First-principles data

At the PBE0-1/3 level, SrBiFeNbO6 [R3, rhombohedral] shows a largest spin moment on one atom of 3.706 μB.
According to hybrid DFT (HSE06), Sr3Mn2FeO9 [P3m1] has a largest spin moment on one atom of 3.628 μB.
According to hybrid DFT (HSE06), Ba2IrInO6 [C2/m, monoclinic] has a largest spin moment on one atom of 1.225 μB.
According to Hartree-Fock, CsErS2 [R-3m, rhombohedral] has a largest spin moment on one atom of 3.021 μB.
According to HSE03, Ca2RuIrO6 [C2/m, monoclinic] (remark: doubtful) has a largest spin moment on one atom of 1.576 μB.
At the optPBE-vdW level, Au7AgCoSn3 [Imm2, orthorhombic] shows a largest spin moment on one atom of 1.248 μB.
At the DFT-PBEsol level, H6VO3F3 [R3m, rhombohedral] shows a largest spin moment on one atom of 1.843 μB.
According to hybrid DFT (HSE06), BaRhSbO6 [P-31c] (on the lattice of BaRhBiO6) has a largest spin moment on one atom of 1.168 μB.
At the hybrid DFT (HSE06) level, MnIn2S2Se2 [C2] (spins 120° spiral) shows a largest spin moment on one atom of 4.422 μB and an energy relative to the parallel start of -2.963 meV per Mn atom.
According to DFT-PBEsol, copper(II) metavanadate (CuV2O6) [P-1, triclinic] has a largest spin moment on one atom of 0.562 μB. As measured, it has an ordered moment of 0.7 μB (triclinic, for Cu, 0 K, powder neutron diffraction with NMR extrapolation).
At the rVV10 level, SrMnBi2 [I-4m2] (at 1.5 GPa) shows a largest spin moment on one atom of 3.603 μB. Experimentally, SrMnBi2 (I4/mmm) has an ordered moment of 3.75 μB (for Mn, at 10 K, by neutron diffraction, on a single crystal).
According to DFT (LDA), Cs3RbRhO4 [Cm, monoclinic] has a largest spin moment on one atom of 1.480 μB.
According to DFT-PBEsol, TaMnCo2 [P4/mmm, tetragonal] (uud state) has a largest spin moment on one atom of 1.733 μB, a density of states within about 0.4 eV of the Fermi level of 1.144 states/eV per atom and a spin polarisation near the Fermi level of -2.99 %.
At the DFT (r2SCAN) level, KYV2O7 [P4/mmm, tetragonal] shows a largest spin moment on one atom of 0.000 μB.
According to hybrid DFT (HSE06), RbCeS2 [R-3m, rhombohedral] has a largest spin moment on one atom of 0.983 μB.
At the DFT (LDA) level, CaReF6 [R-3] (-2.4% uniaxial strain along [0001]) shows a largest spin moment on one atom of 2.157 μB.
At the HSE12s level, H4NiO2F2 [C2/m, monoclinic] shows a largest spin moment on one atom of 1.820 μB and a median energy of the optical transitions of 19.95 eV.
According to vdW-DF, Sr2CoB2O6 [C2/m, monoclinic] has a largest spin moment on one atom of 2.571 μB.
At the DFT (r2SCAN) level, KFeO3 [Pm-3m, cubic] shows a largest spin moment on one atom of 2.996 μB, a Poisson's ratio (Hill average) of 0.210, a longitudinal speed of sound in a polycrystal of 7.841 km/s, a transverse speed of sound in a polycrystal of 4.751 km/s and an elastic Debye temperature of 701.9 K.
According to HSEsol, Ba3Tb2O5Cl2 [I4/mmm, tetragonal] (+2.4% equibiaxial strain in (110)) has a largest spin moment on one atom of 5.861 μB.
According to hybrid DFT (HSE06), CsIrF6 [R-3m, rhombohedral] has a largest spin moment on one atom of 1.401 μB.
According to optB88-vdW, FeTi2S4 [Fd-3m, cubic] (pressure: 6 GPa) has a largest spin moment on one atom of 2.553 μB.
According to HSE06+D3(BJ), HfVSnS6 [P3m1, trigonal] (ferromagnetic) has a largest spin moment on one atom of 1.181 μB.
According to DFT (LDA), BaCrS2 [P4/nmm] (spins up-up-down-down) has a largest spin moment on one atom of 2.849 μB and an energy relative to the parallel start of 16.18 meV per Cr atom.
According to vdW-DF2, LiFeBr2I2 [C2, monoclinic] has a largest spin moment on one atom of 3.533 μB.
At the hybrid DFT (HSE06) level, Nb4Ti4Ru4Al3Ga [P-43m, cubic] shows a largest spin moment on one atom of 1.270 μB.
According to DFT-PBEsol, Pb2Mn2STe3 [C2/m] (on the lattice of Pb2Cd2STe3) has a largest spin moment on one atom of 4.217 μB.
According to hybrid DFT (HSE06), ScVO3 [Pnma] (+0.5% uniaxial strain along [010]) has a largest spin moment on one atom of 1.615 μB.
According to hybrid DFT (HSE06), NaCrSe2 [P-3m1] (at 1.5 GPa) has a largest spin moment on one atom of 3.142 μB. In the lab, NaCrSe2 (R-3m) at ambient pressure shows an ordered moment of 2.36 μB (for Cr, powder neutron diffraction).
According to DFT-PBEsol, TlTiSe2 [C2/c] has a largest spin moment on one atom of 0.787 μB.
At the DFT (r2SCAN) level, AgNiI4 [C2] (+4.5% shear strain between [010] and [100]) shows a largest spin moment on one atom of 1.383 μB.
At the DFT (r2SCAN) level, BaFeSbO6 [P312, trigonal] (ferromagnetic) shows a largest spin moment on one atom of 2.547 μB.